DFT results

Formula & Space group & Case & Method & Remark & Result & experiment \\
\hline
MgTaRh₂ & Fm3̄m & - & r²SCAN-L & - & D(E) averaged from about 0.2 eV below to about 0.2 eV above EF 0.771 states/eV per atom; Fermi velocity averaged over the Fermi surface 3.085 10⁵ m/s & - \\
In₂AlF₆ & C2/m & - & hybrid DFT (HSE06) & - & D(E) averaged from about 0.2 eV below to about 0.2 eV above EF 0.037 states/eV per atom & - \\
CSi7 & P-4m2 & +3% uniaxial strain along [110] & MEAM (force field) & - & cell volume per atom 17.8 A^3/atom & - \\
LiLuS₂ & R3̄m & biaxial ε∥ = -4.5%, (0001) plane & DFT-LDA & - & hole conductivity effective mass (directional harmonic mean) 0.475 m_0; E_strain 40.58 meV/atom; mean in-plane stress σ∥ (positive = tensile) -8.165 GPa & - \\
Sc₃Ru₂Zn₄ & C2/m & - & DFT (PBEsol) & without LO-TO splitting & highest Γ-point phonon frequency 278 cm⁻¹ & - \\
Ni₂CuSe₆ & C2/m & uniaxial [010] strain of -1% & DFT (r2SCAN) & doubtful: it relaxed to a cell whose proportions differ from the given one's by over 8% & calculated energy gap 0.00 eV & - \\
chalcopyrite CuBSe2 & I-42d & +0.5% biaxial strain in the (100) plane & DFT (PBEsol) & - & electron effective mass m* 0.42 m_0 & - \\
Pb₂P₃O₁₀ & Cm & - & DFT (r2SCAN) & - & formation enthalpy -2.09 eV atom⁻¹ & - \\
C₂H₉N₄O₄P & Cc & under 1 GPa & PET-OMat-S+D3(BJ) (machine-learned potential) & - & cell volume per atom 8.5 A^3/atom & C2H9N4O4P (Cc) at ambient pressure: volume 9.31 Å³/atom (293 K, diffraction) \\
ZrHfSe₂Te₂ & P2/m & - & rev-vdW-DF2 & - & K0 30 GPa & - \\
Zr₄FeNiBi₂ & Pm & - & N12 & - & calculated energy gap 0.00 eV & - \\
Co₈Pt & I4/mmm & uniaxial [110] strain of +1% & DFT (PBEsol) & - & lattice parameter a 7.508 Å; lattice constant c 3.514 Å; volumetric mass density 11.18 g/cm^3; ⟨dNN⟩ 2.417 Å; shortest Pt–X distance (X in the first shell) 2.539 Å; distance from Pt to its farthest first-shell neighbor 2.553 Å & - \\
C₁₈H₄Cl₄N₄S₄ & P1̄ & - & HSE06+D3 & - & calculated direct gap Eg,dir 2.114 eV & - \\
TlBi₂ & P6/mmm & - & r²SCAN+D3(BJ) & - & K0 46 GPa & - \\
HgSnS & Cmcm & under 1 GPa & r²SCAN+rVV10 & - & lattice parameter a 3.744 Å; unit-cell parameter b 14.02 Å; lattice constant c 5.832 Å; volumetric mass density 7.622 g/cm^3; ⟨dNN⟩ 2.698 Å & - \\
VIn3O6 & R3 & spins alternating (10-10) planes & mBEEF & - & total magnetic moment per atom 0.00 μB/atom & - \\
Zr₂PtPdGa₂ & P6̄m2 & - & OFR2 & - & cell volume per atom 16.7 A^3/atom & - \\
Li₂MnGeSe₄ & I4̄2m & spin spiral with a rotation angle of 120° & DFT (PBEsol) & - & ⟨dNN⟩ 2.423 Å & - \\
AgCd2AlS4 & C2 & - & hybrid DFT (HSE06) & - & relative energy E_rel (reference: I4̄2m ordering) 9.803 meV/atom & - \\
CsRb₂RhO₄ & I4̄m2 & -3% uniaxial deformation along [001], cell otherwise fixed & PBEsol+DMFT & - & largest long-lived d-shell local moment in the paramagnetic state 0.762 μ_B; largest unscreened (instantaneous) d-shell local moment 1.558 μ_B; quasiparticle mass enhancement 1/Z 1.540 & - \\
C₆H₁₂Cl₂HgN₄O₃ & P1̄ & - & vdW-DF & - & calculated direct gap Eg,dir 3.231 eV & - \\
beta-MoGe₂ & I4/mmm & - & DFT-LDA & - & D(E) averaged from about 0.2 eV below to about 0.2 eV above EF 0.252 states/eV per atom; Fermi velocity averaged over the Fermi surface 3.863 10⁵ m/s & - \\
LiAgPb₂S₃ & Cm & - & PET-MAD-S 1.6 (machine-learned potential) & - & formation enthalpy -0.73 eV atom⁻¹ & - \\
Pt₅Cu₃ & P4/mmm & - & HSEsol & - & calculated energy gap 0.00 eV & - \\